Calculated properties

We ran a learned potential, harmonic, on a structure that the potential relaxed and DFT didn't on Cs2LiIrC6N6 in Fm-3m and found that its wavenumber of the lowest-lying q = 0 optical phonon computed with an ML potential (negative for an unstable mode) is -64 cm-1, its ω_max(Γ) (MLIP, no LO-TO splitting) is 2228 cm-1, its lowest cell-doubling zone-boundary phonon frequency (MLIP, imaginary modes shown as negative) is -62 cm-1, its most negative phonon frequency (MLIP, 0 if no imaginary modes) is -64 cm-1 and its highest phonon wavenumber calculated with a machine-learning force field is 2229 cm-1.

We ran r²SCAN on SnTb2S5 in Pbam and found that its volume per atom is 21.0 A^3/atom. Experimentally, SnTb2S5 (Pbam) has a volume of 20.64 Å³/atom (293 K, diffraction).

We ran r2SCAN, for the best-conducting or the mean polarisation on Cr5B3 in I4/mcm (wavelength: 430, thickness: 10) (remark: above a zero of ε1 at 2.01 eV that is too damped to count) and found that its lowest plasmon energy (best-conducting or mean polarization) is 13.15 eV.

We ran r²SCAN on Al5Ag5La2 in Pmmm and found that its bulk elastic modulus is 91 GPa.

We ran Boltzmann equation in r2SCAN on TaAlO4 in C2/m and found that its wave-like tunneling fraction of the lattice thermal conductivity at 300 K from the Boltzmann transport equation with r2SCAN is 1.72 %, its κL,max/κL,min at 300 K (r2SCAN, BTE) is 1.53, its lowest directional κL at 300 K (r2SCAN, phonon BTE) is 15.01 W/m-K, its r2SCAN Boltzmann-equation mean phonon linewidth relative to frequency at 300 K is 1.34 % and its isotropic average of the lattice thermal conductivity tensor at 300 K (Boltzmann transport, r2SCAN meta-GGA) is 17.85 W/m-K. When it is measured, the thermal conductivity is 3.9 W/(m K) (polycrystal, 94.5% dense, 298 K, laser flash with DSC heat capacity).

When ZnSr2Li2 in C2/c is calculated with Meep, on r2SCAN+rVV10, the extinction ratio of the wire-grid polariser at a wavelength of 365 nm is 6.6 dB and the wire grid polarizer transmission (365 nm) is 48 %.

When Ti2PtN in Cmcm is calculated with r²SCAN, the r2SCAN electron-phonon resistivity at 300 K in the lowest-resistivity direction is 21.98 μΩ cm, the resistivity ratio of the least conductive to the most conductive direction at the r2SCAN level is 2.87, the phonon contribution to the resistivity at 77 K (Ziman formula, r2SCAN meta-GGA) is 3.74 μΩ cm, the phonon-limited (1/ρ)(dρ/dT) at T = 300 K from r2SCAN is 0.400 % per K, the r2SCAN Drude scattering time τ at 300 K is 12.2 fs and the r2SCAN plasma frequency is 3.67 eV.

When a Zn2MnBa2Sb2O2(116) slab in I4/mmm is calculated with r²SCAN, the work function is 2.70 eV.

When zircon-type VScO4 is calculated with r²SCAN, the volume per atom is 11.7 A^3/atom. In the lab, it shows a volume of 11.72 Å³/atom (diffraction).

When Na3GeTaSi3O12 in Cc is calculated with r²SCAN, the κL along the highest-κ direction at 300 K (r2SCAN, BTE) is 1.42 W/m-K.

When Mn4Co3Ni3Si2 in P-6m2 (double counting: fixed, bands: r2scan, kelvin: 600) is calculated with r2SCAN+DMFT at 600 K with a fixed double counting, paramagnetic, with an assumed rate for phonons, the ρ_DMFT(600 K) is 125 μΩ cm and the paramagnetic DMFT Seebeck coefficient at 600 K is 5 uV/K.

When BaSi6N8 in Imm2 is calculated with r²SCAN, the volume per atom is 12.0 A^3/atom.

When ZnBa3O4 in Pnma is calculated with r²SCAN, the volume per atom is 19.3 A^3/atom.

We ran r2SCAN+U on Ni11NbO20B4 in Pmc21 and found that its calculated density is 5.38 g cm⁻³ and its energy above the lowest-energy combination of other phases is 9 meV atom⁻¹.

We ran r²SCAN on V3KO7 in Pmmn and found that its calculated density is 3.15 g cm⁻³, its energy above the lowest-energy combination of other phases is 33 meV atom⁻¹ and its atomisation energy per atom is 5.73 eV per atom.

When IrP3O9 in P-1 is calculated with HSE, the computed energy gap is 4.26 eV.

When a Ga2Ac2Te(01-15) slab in R-3m is calculated with r2SCAN+rVV10, the work function is 3.20 eV.

When Cu2B2SeS3 in C2 (temperature: 300) is calculated with HSE, the lattice part of the thermal conductivity parallel to c at 300 K (Boltzmann transport theory, HSE06 hybrid DFT) is 8.65 W/m-K.

When Y3NiGe3 in C2/m is calculated with r²SCAN, the modulus of rigidity is 61 GPa and the Young modulus is 149 GPa.

When RuCuAg2O4 in P2/m is calculated with r2SCAN+U, the computed Eg^dir is 0.28 eV.

When GaY3O in Cmcm is calculated with r²SCAN, the maximum magnetic moment on an individual atom is 0.11 μB, the μ0M is 0.00 T and the absolute value of the spin polarization at EF is 0.00 %.

We ran r2SCAN with spin-orbit coupling on In2C4As2N2H16Se7 in C2/c and found that its spin splitting at the top of the valence band with the r2SCAN meta-GGA is 0.000 meV, its VBM k-linear spin-splitting strength (r2SCAN+SOC) is 0.00 eV Å, its relative weight of the Rashba component in the r2SCAN valence-band-edge spin texture is 0.00 %, its r²SCAN spin-splitting energy ΔE at the CBM is 0.000 meV and its linear spin-splitting coefficient at the conduction band minimum (r2SCAN) is 0.00 eV Å.

When X2-Y2SiO5 in C2/c (temperature: 300, grain: 1) is calculated with HSE, the highest principal lattice thermal conductivity at 300 K from the Peierls–Boltzmann equation with the HSE06 hybrid functional is 3.96 W/m-K, the average isotopically pure lattice thermal conductivity at 300 K (BTE, HSE06) is 3.83 W/m-K, the fractional four-phonon scattering rate Γ4/Γ_tot of heat-carrying phonons at 300 K from the HSE06 Boltzmann transport equation (BTE) is 6.6 %, the thermal-conductivity-weighted median phonon mean free path at 300 K from HSE06 BTE calculations is 30.5 nm, the BTE-calculated a-axis lattice thermal conductivity κL at T = 300 K at the HSE06 level is 3.94 W/m-K and the HSE06 phonon thermal conductivity in the b direction at 300 K from Boltzmann transport theory is 3.96 W/m-K. In the lab, it shows a thermal conductivity of 4.4 W/(m K) (295 K).

We ran r²SCAN on Sn2CaO5 in Pbam and found that its optical dielectric constant calculated with r2SCAN is 3.73.

We ran r²SCAN on Ga5Gd3O12 in Ia-3d and found that its volume per atom is 11.8 A^3/atom. In experiments on it, the volume is 11.87 Å³/atom (diffraction).

We ran r2SCAN, for the best-conducting or the mean polarisation on CoFe6Si in P4/mmm (remark: above a zero of ε1 at 1.86 eV that is too damped to count) and found that its lowest plasmon energy (best-conducting or mean polarization) is 17.64 eV.

When Ge3Te4 in R-3m is calculated with r2SCAN+D4, the volume per atom is 27.4 A^3/atom.

When PdRhNb6 in P4/mmm is calculated with r²SCAN, the bulk elastic modulus is 198 GPa.

We ran r2SCAN+rVV10 on SnIn2ZnP4 in I-42m and found that its volume per atom is 23.9 A^3/atom.

We ran HSE on CdCu2SiSe4 in Pmn21 and found that its magnetic moment is 0.00 μB/atom.

When a TiScO(10-14) slab in P-3m1 is calculated with r²SCAN, the surface energy σ is 1.63 J m-2.

When Sr3WO6 in P21/c is calculated with r²SCAN, the E_f is -2.99 eV per atom.